Computed values

Crystal & Symmetry & measured & Theory & Result \\
\hline
trigonal AlGe2HTe & P3m1 & - & hybrid DFT (HSE06) & computed minimum direct energy gap 1.77 eV \\
2H-WSeS & P63mc & WSeS (alloy, P63/mmc): optical gap = 1.77 eV (1 layer, micro-photoluminescence peak) & hybrid DFT (HSE06) & computed minimum direct energy gap 2.10 eV \\
monoclinic KLaPdO3 & C2/m & - & hybrid DFT (HSE06) & computed minimum direct energy gap 2.58 eV \\
triclinic ZnP3S3 & P-1 & - & hybrid DFT (HSE06) & computed minimum direct energy gap 1.69 eV \\
monoclinic RbSbO2 & P21/m & - & HSE06+D3 & computed minimum direct energy gap 4.19 eV; ρ 4.94 g/cm³; E_hull (compound itself excluded from the hull) 50 meV/atom \\
ScHS & P-6m2 & - & hybrid DFT (HSE06) & computed minimum direct energy gap 1.70 eV \\
tetragonal CaPbS2 & P4/mmm & - & hybrid DFT (HSE06) & computed minimum direct energy gap 1.00 eV \\
rhombohedral NaLuSe2 & R-3m & - & hybrid DFT (HSE06) & computed minimum direct energy gap 3.91 eV \\
Li2VO2N & Cmc21 & - & hybrid DFT (HSE06) & computed minimum direct energy gap 3.59 eV \\
tetragonal sodium gallate & I-42d & NaGaO2 (β-NaFeO2 type, Pna21): density = 3.91 g/cm³ & hybrid DFT (HSE06) & computed minimum direct energy gap 4.53 eV; ρ 3.97 g/cm³; E_hull (compound itself excluded from the hull) 10 meV/atom \\
nadorite (PbSbO2Cl) & - & - & hybrid DFT (HSE06) & computed minimum direct energy gap 2.84 eV \\
monoclinic Ba2Mg2WSb2O12 & C2/m & - & hybrid DFT (HSE06) & computed minimum direct energy gap 4.30 eV \\